DFT results

When Ti3W3Al2C4 [P3m1] is calculated with MACE-MPA-0 (machine-learned potential) (remark: without LO-TO splitting), the highest optical phonon frequency at Γ is 706 cm-1.
We ran r2SCAN on cubic K2SnCl6 and found that its average volume per atom is 27.7 Å³/atom. Experimentally, it has a volume of 27.64 Å³/atom (diffraction).
When YScTe4 [C2/m] is calculated with mBEEF (remark: doubtful: it includes the strain energy of another functional's geometry), the enthalpy of formation is -1.19 eV atom⁻¹.
We ran PBEsol on CaAgAs [P63mc] and found that its Hill shear modulus is 33.10 GPa, its E_VRH is 83.68 GPa, its c11 is 136.4 GPa, its c12 is 67.20 GPa, its c13 is 35.24 GPa and its c33 is 56.08 GPa.
We ran HSE06 on BeHgCuSe3 [Imm2] and found that its calculated band gap is 0.00 eV.
We ran PBEsol on W2Ir3Zn [P4/mmm] and found that its density of states N(E) averaged over approximately EF ± 0.2 eV is 0.471 states/eV per atom.
When MgLa2Cu3Al4 [P-4m2] is calculated with PET-OMAD-S (machine-learned potential) (remark: doubtful: it relaxed to a cell whose proportions differ from the given one's by over 8%), the average volume per atom is 19.2 Å³/atom.
When Mo3S4 [R-3] (-1.5% uniaxial strain along [1-100]) is calculated with r2SCAN, the E(ε) − E(0) is 1.116 meV atom⁻¹ and the applied uniaxial stress (σ > 0 for tension) is -1.162 GPa.
When MgGa2HfO6 [R3] is calculated with LDA (remark: doubtful), the hole eff. mass (directional harmonic avg.) is 2.123 mₑ.
When MnAl6Pb2 [P-62m] is calculated with MACE-MPA-0 (machine-learned potential) (remark: doubtful: it relaxed to a cell whose proportions differ from the given one's by over 8%), the enthalpy of formation is 0.07 eV atom⁻¹.
We ran r2SCAN on Os8Al [I4/mmm] (on the lattice of Fe8Al) and found that its calculated band gap is 0.00 eV.
We ran rev-vdW-DF2 on TiSn2Te6 [R-3] (R-3 order with 33% unlike pairs) and found that its average volume per atom is 30.2 Å³/atom.
We ran PBEsol+SOC on TaAlGe [I4mm] and found that its average volume per atom is 16.0 Å³/atom.
When Sc8ZrN6 [R-3] (at 4.5 GPa) is calculated with LDA, the density of states N(E) averaged over approximately EF ± 0.4 eV is 0.369 states/eV per atom.
We ran HSE06 on Ta3Zr2CN4 [P3m1] and found that its average volume per atom is 11.4 Å³/atom.
We ran r2SCAN on BeTiIrGa [F-43m] and found that its hole eff. mass (directional harmonic avg.) is 0.509 mₑ.
When ordered PdSe0.5S1.5 [P21] (-1.6% biaxial strain in the (001) plane) is calculated with M06-SX, the calculated Eg^dir is 2.167 eV.
When Ca2SnO4 [I4/mmm] is calculated with HSE06, the calculated Eg^dir is 5.050 eV. When Ca2SnO4 (Pbam) is measured, the band gap is 5.05 eV.
We ran optPBE-vdW on RbCdInCl6 [P312] and found that its Hill shear modulus is 6.75 GPa, its E_VRH is 18.02 GPa, its c11 is 38.80 GPa, its c12 is 21.70 GPa and its c13 is 13.68 GPa.
We ran PET-OMat-S (machine-learned potential) on Nb5Cr3 [P4/mmm] and found that its average volume per atom is 15.8 Å³/atom.
When ordered CaSi0.25Ge0.75 [Cm] is calculated with SevenNet-l3i5 (machine-learned potential) (remark: without LO-TO splitting), the highest optical phonon frequency at Γ is 258 cm-1.
We ran PBEsol on MgSn2P2 [R-3m] and found that its enthalpy of formation is -0.26 eV atom⁻¹.
We ran LDA on RhPt5Ag4 [P4/mmm] (remark: doubtful: it includes the strain energy of another functional's geometry) and found that its enthalpy of formation is 0.07 eV atom⁻¹.
We ran HSE06 on VSi2C3 [Cmc21] (on the lattice of MoSi2C3) and found that its maximum site-projected spin moment is 1.156 μB.